Crystal	Symmetry	Case	Method	Remark	Result	experiment
B3 Ru2	P63/mmc, no. 194	-	revPBE	-	electronic density of states near the Fermi level (within about 0.2 eV) 0.198 states/eV per atom	-
Bi2 Ga1 O6 Sc1	R-3, no. 148	-	r²SCAN	doubtful	electron band mass 0.54 m₀	-
H2 O6 Sb2 Zr1	P-3m1, no. 164	-	GGA-PBE	-	m_h* (harmonic average over directions) 2.199 m₀	-
wurtzite InAs	P63mc	+1.5% biaxial strain in the (0001) plane	GGA-PBE	-	lowest ω_opt(Γ) (< 0 if imaginary) 39.74 1/cm	-
Al2 Ga1 In5 N6 Sb2	Pm, no. 6	-	r²SCAN	-	mass density 6.202 g/cc; average nearest-neighbor distance 2.115 Å; lattice constant a 5.709 Å; length of lattice vector b 3.278 Å; length of lattice vector c 14.67 Å; β (conventional cell) 90.02 °	-
3C-SiC	F-43m, no. 216	under 5 GPa	GGA-PBE	-	average ε_∞ 6.894; mean long-wavelength refractive index 2.626; linear birefringence (e-ray index minus o-ray index) 0.000	SiC (3C, F-43m) at ambient pressure: electronic permittivity 6.38 (298 K); SiC (F-43m) at ambient pressure: refractive index 2.55 (300 K); SiC (phase not stated) at ambient pressure: size of the birefringence 0.043 (visible)
N1 W2	P-3m1, no. 164	-	GGA-PBE	-	electronic density of states near the Fermi level (within about 0.2 eV) 0.647 states/eV per atom; ⟨v_F⟩ 4.645 10⁵ m/s	-
Li2SrTa2S7	I4/mmm	-	MACE-MPA-0 (machine-learned potential)	doubtful: it relaxed to a cell whose proportions differ from the given one's by over 8%	ΔH_f -1.14 eV atom⁻¹	-
Ge1 O7 Si1 Y2	Cm, no. 8	-	GGA-PBE	-	shortest center-to-vertex distance in the Si coordination polyhedron 1.645 Å; maximum first-shell bond length around silicon 1.658 Å	-
Al1 In2 N4 Sc1	Cmmm, no. 65	-	r²SCAN	without LO-TO splitting	highest Γ-point phonon frequency 668 1/cm	-
MgZnO2	C2/m	+3% uniaxial strain along [010]	MACE-MPA-0 (machine-learned potential)	-	total energy per atom referenced to zero strain 5.923 meV atom⁻¹; σ_uniaxial (tensile > 0) 6.149 GPa	-
Ge1 Li2 Pb1 Se4	I-4, no. 82	-	GGA-PBEsol	-	ΔH_f -0.62 eV atom⁻¹	-
Al2TeSe	-	sheet, -1% biaxial strain in its plane	GGA-PBEsol	-	VBM depth below vacuum 5.43 eV	-
Ge3 Si5 W1 Zr3	P2, no. 3	+4.5% shear, axes [010] and [100]	GGA-PBE	-	average nearest-neighbor distance 2.646 Å; shortest center-to-vertex distance in the Zr coordination polyhedron 2.681 Å; maximum first-shell bond length around zirconium 3.479 Å	-
bcc Fe	Im-3m	-	RPBE	-	electronic density of states near the Fermi level (within about 0.2 eV) 0.992 states/eV per atom; ⟨v_F⟩ 3.781 10⁵ m/s; spin polarization near the Fermi level 42.32 %; Voigt–Reuss–Hill shear modulus 69.78 GPa; Young's modulus E in the Hill approximation 184.3 GPa; elastic stiffness coefficient c11 244.7 GPa	shear modulus 81.4 GPa (293 K), Young's modulus 207 GPa (annealed), C11 231.4 GPa (bcc, single crystal, 298 K)
C1 N1 V2	P4/mmm, no. 123	under 8 GPa	GGA-PBEsol	-	lattice constant a 2.874 Å; length of lattice vector c 4.066 Å; mass density 6.321 g/cc; average nearest-neighbor distance 2.033 Å; average of the 6 shortest interatomic distances from the V site 2.033 Å	-
Bi2 In1 S6 Sb1	-	two-dimensional (2D) nanosheet	PBEsol+D3	doubtful	electron affinity χ 4.91 eV	-
Cl4 Mg1 Zn1	C2/m, no. 12	+3.6% equibiaxial strain in (100)	PBE+D3(BJ)	-	maximum first-shell bond length around magnesium 2.537 Å; out-of-plane strain normal to (100) -2.433 %	-
La1 O8 Ta2 Y1	C2, no. 5	-2.4% equibiaxial strain in (100)	GGA-PBEsol	-	lattice constant a 7.030 Å; length of lattice vector b 10.86 Å; length of lattice vector c 4.965 Å; mass density 7.987 g/cc; average nearest-neighbor distance 1.974 Å; shortest center-to-vertex distance in the Ta coordination polyhedron 1.865 Å	-
LaScO3	P3m1	-	MACE-MPA-0 (machine-learned potential)	-	atomic volume 14.3 Å³ per atom	LaScO3 (Pnma): volume 13.31 Å³/atom (diffraction)
Pt1 S4 Zr1	P2/m, no. 10	-3% equibiaxial strain in (100)	rev-vdW-DF2	-	computed bandgap 0.47 eV	-
Ag1 Br2 K1	P-3m1, no. 164	under 2 GPa	PBE+D3(BJ)	-	computed bandgap 2.22 eV	-
Al4 Cd1	R-3m, no. 166	uniaxial [11-20] strain of -1%	GGA-PBEsol	-	atomic volume 17.4 Å³ per atom	-
ZrSi2O6	C2	-	LDA	-	computed bandgap 5.02 eV	-
Ge2 Nb1	I4/mmm, no. 139	-	LDA	-	ΔH_f -0.36 eV atom⁻¹	Ge2 Nb1 (P6222): formation enthalpy -20.8 kcal/mol (298 K)
Cd4 O8 Si1 Sn1	P2/m, no. 10	-	GGA-PBE	-	mean first-shell distance at the Cd site 2.321 Å	-
C1 N1 Nb2	Pm, no. 6	-1% equibiaxial strain in (100)	GGA-PBEsol	-	atomic volume 10.7 Å³ per atom	-
Mo1 Si1 Sn1	P3212, no. 153	-	GGA-PBEsol	without LO-TO splitting	highest Γ-point phonon frequency 334 1/cm	-
low cristobalite (SiO2)	-	-	r²SCANh	-	computed bandgap 7.15 eV	SiO2 (phase not stated): band gap 9.0 eV (indirect)
InB4N3As2	Cm	-	r²SCAN+D3(BJ)	-	atomic volume 13.9 Å³ per atom	-
O4 Si1 Te1	Cmmm, no. 65	-	GGA-PBE	-	lattice constant a 6.696 Å; length of lattice vector b 6.756 Å; length of lattice vector c 2.982 Å; mass density 5.409 g/cc; average nearest-neighbor distance 1.881 Å; shortest center-to-vertex distance in the O coordination polyhedron 1.785 Å	-
alpha-MnTe	-	-	r²SCAN	-	atomic volume 24.5 Å³ per atom	volume 25.20 Å³/atom (diffraction)